{"compound": "zinc-blende CdSe", "space_group": "F-43m", "system": "at 1.5 GPa", "method": "PBE", "computed minimum vertical band gap [eV]": 0.550, "observed": "CdSe (sphalerite, F-43m) at ambient pressure: band gap 1.7 eV (300 K, direct)"}
{"compound": "InAlP2", "space_group": "P-4m2", "method": "HSE06@PBE", "computed minimum vertical band gap [eV]": 2.526, "observed": "In0.5Al0.5P (zincblende random alloy, F-43m): smallest direct gap 2.6 eV (film, low-temperature optical absorption)"}
{"compound": "3C-SiC", "system": "+0.8% [110] uniaxial strain", "method": "HSE06@PBE", "computed minimum vertical band gap [eV]": 5.693, "observed": "unstrained SiC (cubic, F-43m): smallest direct gap 6.0 eV (300 K)"}
{"compound": "MgNaAs", "space_group": "P4/nmm", "method": "LDA", "computed minimum vertical band gap [eV]": 1.078}
{"compound": "BN", "space_group": "P6̄m2", "method": "r²SCAN", "computed minimum vertical band gap [eV]": 5.134, "observed": "BN (hexagonal (h-BN), P63/mmc): smallest direct gap 6.4 eV (film, 300 K, photocurrent spectroscopy)"}
{"compound": "zinc-blende ZnS", "space_group": "F-43m", "system": "at 1.5 GPa", "method": "WC", "computed minimum vertical band gap [eV]": 2.144, "observed": "ZnS (zincblende, F-43m) at ambient pressure: band gap 3.85 eV (19 K, measured value quoted from literature)"}
{"compound": "SrGaSnH", "space_group": "P3m1", "system": "+1.6% biaxial strain in the (0001) plane", "method": "r²SCAN", "computed minimum vertical band gap [eV]": 0.670}
{"compound": "zinc blende GaAs", "space_group": "F4̄3m", "method": "HSE06", "computed minimum vertical band gap [eV]": 1.403, "observed": "band gap 1.42 eV (300 K, bulk)"}
{"compound": "In2S3", "space_group": "R-3c", "method": "PBEsol", "computed minimum vertical band gap [eV]": 0.680, "observed": "In2S3 (β, I41/amd): smallest direct gap 2.03 eV (300 K, optical)"}
{"compound": "Ruddlesden-Popper TiSr₂O₄", "space_group": "I4/mmm", "system": "-1% [001] uniaxial strain", "method": "PBE0", "computed minimum vertical band gap [eV]": 4.405}
{"compound": "rock salt MgS", "system": "-3% [110] uniaxial strain", "method": "GW (G0W0@PBEsol)", "computed minimum vertical band gap [eV]": 5.126}
{"compound": "half-Heusler PdScSb", "space_group": "F4̄3m", "system": "under 1.5 GPa pressure", "method": "WC", "computed minimum vertical band gap [eV]": 1.221}
{"compound": "defect chalcopyrite Al₂HgTe₄", "method": "PBE", "computed minimum vertical band gap [eV]": 1.081}
{"compound": "MoSrSe₄", "space_group": "I4₁/a", "method": "HSE06@PBE", "computed minimum vertical band gap [eV]": 1.243}
{"compound": "antifluorite Li2Se", "space_group": "Fm-3m", "system": "at 3 GPa", "method": "HSE06@PBE", "computed minimum vertical band gap [eV]": 4.803}
{"compound": "TlNaO₂", "space_group": "R3̄m", "system": "-2% equibiaxial strain in (0001)", "method": "LDA", "computed minimum vertical band gap [eV]": 0.738}